r2SCAN+D3(BJ) run on ZnSn5O6 (Cm), at 10 GPa finished: atomic volume = 14 Å³ per atom
MACE-MPA-0+D3(BJ) (machine-learned potential) run on Zr3GeO8 (Amm2) finished: atomic volume = 11 Å³ per atom [measured: Zr3GeO8 (I-42m): volume 10.91 Å³/atom (diffraction)]
GFN1-xTB (tight binding) run on ordered Ga0.5Al0.5P0.875Sb0.125 (Pm) finished: B0 = 68 GPa
DFT-PBE run on Bi2Se3O10 (C2/c), -3.6% biaxial strain in the (001) plane, other dimensions held finished: computed band gap Eg = 3.3 eV
DFT-r2SCAN run on Nd2MnO4 (Fmmm), on the lattice of Nd2CoO4 finished: magnetization M = 0.0 μ_B/atom
MACE-MPA-0 (machine-learned potential) run on Ga3NAs2 (P3m1), -1% uniaxial strain along [0001] finished: atomic volume = 19 Å³ per atom
DFT-PBE run on ordered Mg0.125Zn0.875O (Pm), +1.6% uniaxial strain along [010] finished: a = 5.638 Å, b = 3.338 Å, c = 10.51 Å, crystallographic density Dx = 5.120 g/cm^3, average nearest-neighbor distance ⟨dNN⟩ = 1.999 Å, smallest first-neighbour distance of magnesium = 1.986 Å
GW (G₀W₀@PBE) run on ordered Sr0.5Ca0.5O (P-6m2), on the lattice of BaCaO2 finished: computed band gap Eg = 4.1 eV
PET-MAD-S 1.6 (machine-learned potential) run on Mg5ZnO6 (C2/m), -2% biaxial strain in the (001) plane finished: atomic volume = 9 Å³ per atom
DFT-r2SCAN run on AgMg2GaSe4 (Pmn2_1), +3.6% biaxial strain in the (010) plane finished: CBM effective mass = 0.17 m0
PET-OMat-S (machine-learned potential) run on TiO2 (P6_222) (remark: without LO-TO splitting) finished: maximum zone-center phonon frequency (no LO-TO splitting) = 964 cm^-1 [measured: TiO2 (rutile, P42/mnm): highest zone-centre phonon 826 cm⁻¹ (B2g, highest Raman-active mode)]
PET-OMat-S (machine-learned potential) run on ordered InP0.625As0.25Sb0.125 (R3m) (remark: without LO-TO splitting) finished: maximum zone-center phonon frequency (no LO-TO splitting) = 306 cm^-1
DFT-PBE run on cubic NbC, +1.6% biaxial strain in the (001) plane finished: electronic density of states near the Fermi level (within about 0.2 eV) = 0.386 states/eV per atom, average Fermi velocity = 7.805 10⁵ m/s, strain-induced change in total energy = 12.24 meV per atom, ⟨σ∥⟩ (tension positive) = 10.79 GPa
DFT (LDA) run on BaGaSnH (P3m1) finished: computed direct band gap = 0.349 eV
DFT-PBE run on WMoSiN (Pmm2), +2% uniaxial strain along [010] finished: maximum distance from Mo to its first-shell neighbors = 2.191 Å, mean lateral strain ε_lat = -0.525 %
PBE+D3(BJ)-ATM+SOC run on β-Ti finished: computed band gap Eg = 0.0 eV [measured: band gap 0 eV (β (bcc), metallic, no gap)]
PBE+D3(BJ) run on ReWS2Se2 (P-6m2), -2% uniaxial strain along [1-100] finished: mean lateral strain ε_lat = 0.414 %
DFT-PBE run on ordered K0.5Na0.5ZnF3 (Fm-3m), +3% uniaxial strain along [001] finished: CBM effective mass = 0.45 m0
DFT-r2SCAN run on TiMo2SiC4 (P3m1), P3m1 order with 20% unlike pairs finished: a = 3.316 Å, c = 10.32 Å, crystallographic density Dx = 5.336 g/cm^3, average nearest-neighbor distance ⟨dNN⟩ = 1.978 Å
DFT (LDA) run on Cr2As (P4/nmm), -1% biaxial strain in the (001) plane finished: electronic density of states near the Fermi level (within about 0.4 eV) = 0.978 states/eV per atom, maximum site-projected spin moment = 0.892 μ_B, strain-induced change in total energy = 3.113 meV per atom, ⟨σ∥⟩ (tension positive) = -4.228 GPa [measured: unstrained Cr2As (P4/nmm): ordered moment 1.2 μB (for Cr, 77 K, Cr II site)]
DFT-PBEsol run on natroxalate (NaCO2) (remark: without LO-TO splitting) finished: maximum zone-center phonon frequency (no LO-TO splitting) = 1642 cm^-1 [measured: highest zone-centre phonon 1643 cm⁻¹ (Raman microprobe)]
DFT-PBE run on Al3PAsSb (P3m1), at 2 GPa finished: dilatation ΔV/V = -2.925 %
PBE+U run on BaCrB3O7 (Cmme) finished: magnetization M = 0.2 μ_B/atom
DFT-PBE run on AgIn4AuSn4 (C2), +0.8% biaxial strain in the (010) plane (remark: doubtful) finished: electronic density of states near the Fermi level (within about 0.2 eV) = 0.454 states/eV per atom